{"formula": "LaGe2SbSe6", "sg": "R3", "xc": "rev-vdW-DF2", "volume per atom [Å3/atom]": 28.5}
{"formula": "sodium oxide", "sg": "Pnma", "xc": "r2SCAN", "volume per atom [Å3/atom]": 12.9, "measured": "Na2O (Fm-3m): volume 14.25 Å³/atom (diffraction)"}
{"formula": "Li3Co2(PO4)(P2O7)", "sg": "P1", "xc": "r²SCAN+U", "volume per atom [Å3/atom]": 11.0}
{"formula": "PaInF6", "sg": "R-3", "xc": "r2SCAN", "volume per atom [Å3/atom]": 17.2}
{"formula": "potassium oxalate", "sg": "Pbam", "xc": "r2SCAN", "volume per atom [Å3/atom]": 14.2, "measured": "volume 14.35 Å³/atom (diffraction)"}
{"formula": "LiSc2NbC2", "sg": "P63/mmc", "xc": "r2SCAN", "volume per atom [Å3/atom]": 16.3}
{"formula": "CdCuO2Br", "sg": "Cmcm", "xc": "r²SCAN+rVV10", "volume per atom [Å3/atom]": 16.0}
{"formula": "delafossite TaAgN2", "sg": "R-3m", "xc": "r2SCAN", "volume per atom [Å3/atom]": 13.4}